With DD-r²SCANH, we obtain for C$_4$N$_3$Na [P$\bar{1}$] an excess of the least direct gap over the band gap by DD-r2SCANH of 0.03 eV. Calculations on Cs$_4$Se$_{14}$Zr$_3$ [C2/c] with r²SCAN+rVV10 yield a volume of 32.0 Å³ per atom. Experiment gives it a volume of 31.93 Å³/atom (153 K, diffraction). With r²SCAN, we obtain for B2 RhGa [Pm-3m] a net magnetic moment of 0.00 μB per atom. Calculations on CGaNbZr [P$\bar{6}$m2] with PBEsol yield a phonon-limited resistivity at 300 K along the best direction of 39.85 μΩ cm, a ratio of the highest to the lowest resistivity by direction of 1.48, a phonon-limited resistivity at 77 K by Ziman's formula of 7.33 μΩ cm, a rise of the phonon-limited resistivity with temperature at 300 K of 0.37 % per K, a Drude lifetime of the electrons at 300 K of 11.6 fs and a plasma energy in PBEsol of 3.07 eV. With r²SCAN+rVV10, we obtain for BiTh2N2 [I4/mmm] a volume of 23.1 Å³ per atom. In the lab, it shows a volume of 22.62 Å³/atom (diffraction). Calculations on Li15Cu8Sn6 [P-3] with r²SCAN yield a net magnetic moment of 0.00 μB per atom. Calculations on CsF$_3$O$_3$Ti$_2$ [F$\bar{4}$3m] with HSE06 yield an electronic permittivity of 3.04, a lowest optical vibration at Γ of 45 cm⁻¹ and a highest vibration at Γ, with the longitudinal shift of 906 cm⁻¹. With r²SCAN+rVV10, we obtain for Na2CuP [Cmcm] a net magnetic moment of 0.00 μB per atom. Calculations on AsBePSi [Pmm2] with LAK yield a volume of 18.1 Å³ per atom. With r²SCAN, we obtain for O$_{10}$Si$_4$Th [P4/ncc] a formation energy of -3.12 eV per atom. With r²SCAN, we obtain for Au$_2$LuSi$_2$ [I4/mmm] a density of 11.56 g/cm³, an energy above competing phases of 74 meV/atom, a cohesive energy of 4.58 eV/atom and a states at Fermi level of 0.21 per eV per atom. With r²SCAN+rVV10, we obtain for I$_2$Te$_2$Zn$_3$ [P$\bar{4}$m2] a hole mass in the heaviest direction of 1.74 mₑ, a holes' distance to the next band at their edge of 0.00 eV, an electrons' least distance to the next band, among the states near their edge of 0.77 eV, a holes' least distance to the next band, among the states near their edge of 0.00 eV and a mean electron mass within the layers of 0.19 mₑ.